Calculated properties

| Formula | Space group | Case | observed | Functional | Remark | Result |
|---|---|---|---|---|---|---|
| H2O on a Ge–Si dimer of Ge(100) at −1% strain | - | - | - | PySCF (PBE0-D3) | - | binding energy of the molecularly adsorbed state 0.515 eV; hydrogen transfer barrier ΔE‡ 0.352 eV; binding energy for dissociative chemisorption 2.08 eV; energy gain upon dissociation 1.56 eV |
| cubic dipotassium hexafluoronickelate | Fm-3m, No. 225 | - | - | r²SCAN+U | - | magnetization M 0.0 μ_B/atom |
| tetragonal lutetium scandium gallium oxide (Lu5ScGa10O24) | I-4c2, No. 120 | - | - | DFT-r2SCAN | - | mass density 7.44 g/cm3; ΔE vs. competing phases 10 meV atom⁻¹; cohesive energy Ec 5.83 eV per atom |
| H2N–Si(CH2)–O–Si–H dimers at +1.5% strain | - | - | - | Quantum ESPRESSO (PBE, equivalent core) | - | N 1s chemical shift 0.24 eV |
| hexagonal MgTlP3O9 | P-6c2, No. 188 | - | - | DFT-r2SCAN | - | magnetization M 0.0 μ_B/atom |
| GaSe, doped with 10^18 cm⁻³ Zn, grown at 600 °C with anion share 1 | - | - | - | VASP (PBEsol) | - | log10 of the free hole concentration p in cm⁻³ 17.70; log₁₀ of the charge carried by compensating defects in e per cm³ 14.96; common logarithm of the solubility per cubic centimeter 17.58; solute supersaturation Δμ 0.0956 eV |
| orthorhombic disodium tetrachloromercurate | Pbam, No. 55 | - | - | DFT-HSE06 | - | calculated direct gap Eg^dir 3.66 eV |
| monoclinic lanthanum copper oxide (La3CuO5) | Pm, No. 6 | - | - | DFT-r2SCAN | - | E_f -3.1 eV per atom |
| GeH2Cl2, 200 °C | - | - | - | B3LYP-D3(BJ) | - | ETS(oxide) 0.50 eV; energy of reaction on the oxide 0.11 eV |
| orthorhombic strontium monosilicide | Pnma, No. 62 | - | SrSi (Cmcm): volume = 27.64 Å³/atom (diffraction) | DFT-r2SCAN | - | V/N 28 Å³ per atom |
| Ir electrode separated from the Si(110) substrate by 2 AlP planes | - | - | - | Our DFT code (LDA) | - | log₁₀ of the areal density of midgap states 13.63 per eV and cm²; work of separation W_sep 2.27 J m⁻²; pinning parameter S 0.064 |
| hexagonal tin tantalum sulfide (SnTaS2) | P63/mmc, No. 194 | neutral S vacancy, S-rich | - | r²SCAN+rVV10 | - | E_form 3.7 eV |
| trigonal intermetallic KBaSrPt | P3m1, No. 156 | - | - | r²SCAN+rVV10 | - | ΔE vs. competing phases 38 meV atom⁻¹; density of states at the Fermi level 0.49 per eV per atom |
| tetragonal barium hafnium sulfide (Ba2HfS4) | I4/mmm, No. 139 | - | - | DFT-HSE06 | - | calculated energy band gap 1.6 eV |
| rhombohedral Tb3Al6C6H2 | R-3m, No. 166 | - | - | DFT-r2SCAN | 4f moments left out | magnetization M 0.0 μ_B/atom |
| rhombohedral Rh4P3Te5(10-11) slab | R3, No. 146 | - | - | RPBE | - | RPBE Ead(CH3) 0.37 eV |
| tetragonal thorium tetraboride(110) slab | P4/mbm, No. 127 | - | - | DFT-PBE | - | surface energy γ 2.4 J m⁻² |
| (CH3)(SiH3)NH adsorbed on a Si–Ge dimer of the Si(100) surface | - | - | - | Serenity (CCSD(T)-in-PBE projector embedding) | - | binding energy of the molecularly adsorbed state 1.52 eV; hydrogen transfer barrier ΔE‡ 0.751 eV; binding energy for dissociative chemisorption 2.79 eV; energy gain upon dissociation 1.27 eV |
| 1:2 ordered perovskite barium magnesium niobium oxide | - | - | - | DFT-r2SCAN | - | E_f -3.2 eV per atom |
| orthorhombic lithium metaantimonate | Fddd, No. 70 | - | - | DFT-r2SCAN | - | calculated energy band gap 3.5 eV |
| ThCr2Si2-type Ir2LaSi2(001) slab | - | - | - | DFT-r2SCAN | - | surface energy γ 1.4 J m⁻² |
| monoclinic In2LiS3I | Cm, No. 8 | - | - | DFT-HSE06 | - | calculated direct gap Eg^dir 2.28 eV |
| cubic intermetallic NaY2Ru(100) slab | Fm-3m, No. 225 | another cut | - | r²SCAN+rVV10 | - | surface energy γ 1.1 J m⁻² |
| B2 BePd(110) slab | Pm-3m, No. 221 | - | - | DFT-PBE | - | surface energy γ 1.7 J m⁻² |
| AlB2-type yttrium diboride | P6/mmm, No. 191 | - | volume = 11.98 Å³/atom (diffraction) | DFT-PBE | - | V/N 12 Å³ per atom |
| cubic antiperovskite trisodium oxybromide | - | - | - | DFT-r2SCAN | - | magnetization M 0.0 μ_B/atom |
| Ge knocked out of SiC | - | - | - | VASP (LDA) | - | atomic displacement threshold energy (Ed) 27.7 eV; minimum electron kinetic energy for displacement (E_min) 584 keV; energy barrier for return 0.586 eV; volume change due to lattice relaxation around the pair 12.8 Å³ |
| hexagonal intermetallic ScCuSn | P63mc, No. 186 | - | - | DFT-r2SCAN | - | magnetization M 0.0 μ_B/atom |
| SrPaF7 | P21/m | - | - | DFT-r2SCAN | - | mass density 5.67 g/cm3; ΔE vs. competing phases -3 meV atom⁻¹; cohesive energy Ec 5.73 eV per atom |
| trigonal intermetallic Cs2Na6Pd | P-3m1, No. 164 | - | - | r²SCAN+rVV10 | - | mass density 2.01 g/cm3; cohesive energy Ec 1.35 eV per atom |
| rhombohedral intermetallic BaPd2Ag(0001) slab | R-3m, No. 166 | another cut | - | DFT-r2SCAN | - | surface energy γ 0.7 J m⁻² |
| tetragonal sodium barium vanadium nitride (Na2BaV4N8) | I4/mmm, No. 139 | - | - | DFT-r2SCAN | - | mass density 4.10 g/cm3; ΔE vs. competing phases 13 meV atom⁻¹; cohesive energy Ec 5.08 eV per atom |